Task: estimate the HSE06 result for NaLiCa4Sb2O2 (P4/mmm).
Answer: computed least direct gap 1.18 eV

Task: estimate the r2SCANh result for ScNb3O6 (P-62m).
Answer: computed least direct gap 2.02 eV, computed band gap with spin-orbit coupling 1.46 eV, density 5.85 g/cm³ and energy above competing phases 21 meV/atom

Q: What does HSE06 give for CuInSSe (Pmm2, No. 25)?
A: The computed least direct gap is 0.89 eV.
In experiments on CuInSSe (alloy, I-42d), the band gap is 1.2 eV.

Task: estimate the HSE06 result for BeI12Zr6 (R-3, No. 148).
Answer: computed least direct gap 1.45 eV

Q: What does r2SCAN give for Mn2N3P (Cmc2_1, No. 36)?
A: The computed least direct gap is 2.29 eV.

Q: What does HSE06 give for AlBaGaO4 (P2_1, No. 4)?
A: The computed least direct gap is 5.51 eV.

Task: estimate the HSE06 result for Ti2SnO6 (P-31m).
Answer: computed least direct gap 4.03 eV, density 5.37 g/cm³ and energy above competing phases 61 meV/atom

Q: What does r2SCAN+rVV10 give for Sr5CaAs4 (Fdd2)?
A: The computed least direct gap is 0.29 eV.

Task: estimate the HSE06 result for KSe3 (C2).
Answer: computed least direct gap 1.21 eV and computed band gap with spin-orbit coupling 1.13 eV

Q: What does HSE06 give for MoGeAs (Cm)?
A: The computed least direct gap is 0.38 eV, the density is 8.16 g/cm³ and the energy above competing phases is 33 meV/atom.

Task: estimate the r2SCAN+rVV10 result for Ca2PbS3 (P-3m1).
Answer: computed least direct gap 2.50 eV

Task: estimate the HSE06 result for ScIrS3 (Pnma).
Answer: computed least direct gap 1.70 eV and computed band gap with spin-orbit coupling 1.67 eV